{"formula": "TiMoN (titanium molybdenum nitride)", "sg": "Imma", "xc": "PET-OMat-S (machine-learned potential)", "cell volume per atom [Å³ per atom]": 12.1}
{"formula": "fluorite-type CoSi2", "sg": "Fm-3m", "xc": "GGA-PBEsol", "cell volume per atom [Å³ per atom]": 12.5, "observed": "volume 12.87 Å³/atom (diffraction)"}
{"formula": "LaY3Se4 (lanthanum yttrium selenide)", "sg": "Pm-3m", "xc": "GGA-PBE", "cell volume per atom [Å³ per atom]": 25.2}
{"formula": "MnAsO3", "sg": "R3m", "xc": "PET-OMat-S (machine-learned potential)", "cell volume per atom [Å³ per atom]": 13.6}
{"formula": "intermetallic YHfCoNi", "sg": "Pmc21", "xc": "GGA-PBE", "cell volume per atom [Å³ per atom]": 17.9}
{"formula": "TiVO4", "sg": "I-4m2", "xc": "GGA-PBE", "cell volume per atom [Å³ per atom]": 11.3}
{"formula": "ordered Sc0.5Al0.25In0.25N", "sg": "Cmmm", "xc": "optB88-vdW", "cell volume per atom [Å³ per atom]": 11.3}
{"formula": "AgCrSe2 (silver chromium selenide)", "sg": "R3m", "xc": "PET-OMat-S (machine-learned potential)", "cell volume per atom [Å³ per atom]": 21.6, "observed": "volume 20.66 Å³/atom (4 K, diffraction)"}
{"formula": "ordered Ga0.5In0.5As0.5Sb0.5", "sg": "P3m1", "xc": "PET-OMat-S (machine-learned potential)", "cell volume per atom [Å³ per atom]": 29.9}
{"formula": "scheelite-type AgReO4", "xc": "MACE-MPA-0 (machine-learned potential)", "cell volume per atom [Å³ per atom]": 15.8, "observed": "volume 14.18 Å³/atom (297 K, diffraction)"}
{"formula": "ordered Si0.5Sn0.125Ge0.375", "sg": "P21/m", "xc": "GFN1-xTB (tight binding)", "cell volume per atom [Å³ per atom]": 24.1}
{"formula": "orthorhombic PtSi", "xc": "GGA-PBEsol", "cell volume per atom [Å³ per atom]": 14.9, "observed": "volume 14.79 Å³/atom (diffraction)"}
{"formula": "Sr2ZrSnO6 (strontium zirconium tin oxide)", "sg": "P4/mmm", "xc": "r²SCAN", "cell volume per atom [Å³ per atom]": 13.8}
{"formula": "ordered Rb0.5Na0.5HO", "sg": "Pm", "xc": "PBE+D4", "cell volume per atom [Å³ per atom]": 16.6}
{"formula": "Ag", "xc": "r2SCAN+rVV10", "cell volume per atom [Å³ per atom]": 16.9, "observed": "volume 17.06 Å³/atom (diffraction)"}
{"formula": "CdI2-type HfS2", "xc": "MACE-MPA-0+D3(BJ) (machine-learned potential)", "cell volume per atom [Å³ per atom]": 21.6}
{"formula": "ZrGeO4", "sg": "C2/m", "xc": "MACE-MPA-0 (machine-learned potential)", "cell volume per atom [Å³ per atom]": 13.5, "observed": "ZrGeO4 (I41/a): volume 10.41 Å³/atom (diffraction)"}
{"formula": "chalcopyrite MgSiP2", "sg": "I-42d", "xc": "GGA-PBEsol", "cell volume per atom [Å³ per atom]": 20.7, "observed": "volume 20.65 Å³/atom (diffraction)"}
{"formula": "CdO (cadmium oxide)", "sg": "Fm-3m", "xc": "PBEsol+D3(BJ)", "cell volume per atom [Å³ per atom]": 12.7, "observed": "volume 12.94 Å³/atom (diffraction)"}
{"formula": "ordered Na0.25Li0.75H", "sg": "Pm-3m", "xc": "PW91", "cell volume per atom [Å³ per atom]": 9.9}
{"formula": "SnHfO3 (tin hafnium oxide)", "sg": "R-3", "xc": "rev-vdW-DF2", "cell volume per atom [Å³ per atom]": 17.2}
{"formula": "intermetallic RbAu", "sg": "Pm-3m", "xc": "r²SCAN", "cell volume per atom [Å³ per atom]": 34.5, "observed": "volume 34.64 Å³/atom (diffraction)"}
{"formula": "PbZrS2F2", "sg": "P4mm", "xc": "MACE-MPA-0+D3(BJ) (machine-learned potential)", "cell volume per atom [Å³ per atom]": 16.8}
{"formula": "V2NbC3 (vanadium niobium carbide)", "sg": "P-3m1", "xc": "GGA-PBE", "cell volume per atom [Å³ per atom]": 9.8}
{"formula": "BaTaSbO6", "sg": "P312", "xc": "SevenNet-0 (machine-learned potential)", "cell volume per atom [Å³ per atom]": 16.3}
{"formula": "Fe2VN3", "sg": "P3m1", "xc": "GGA-PBEsol", "cell volume per atom [Å³ per atom]": 9.6}
{"formula": "PdCoO2 delafossite", "xc": "PET-OMat-S (machine-learned potential)", "cell volume per atom [Å³ per atom]": 10.5}
{"formula": "ordered Cd0.5Zn0.5S0.75Te0.25", "sg": "Pm", "xc": "GGA-PBE", "cell volume per atom [Å³ per atom]": 25.4}
{"formula": "orthorhombic Sr2Si", "xc": "PBE+D3(BJ)", "cell volume per atom [Å³ per atom]": 32.2, "observed": "volume 33.35 Å³/atom (diffraction)"}
{"formula": "B3P2N", "sg": "Cmc21", "xc": "PET-OMat-S (machine-learned potential)", "cell volume per atom [Å³ per atom]": 9.6}
{"formula": "ordered Mg0.2Zn0.2Cd0.6O", "sg": "Cm", "xc": "GGA-PBEsol", "cell volume per atom [Å³ per atom]": 14.2}
{"formula": "Sb4Se3SI4", "sg": "Pm", "xc": "PBE+D3(BJ)", "cell volume per atom [Å³ per atom]": 30.3}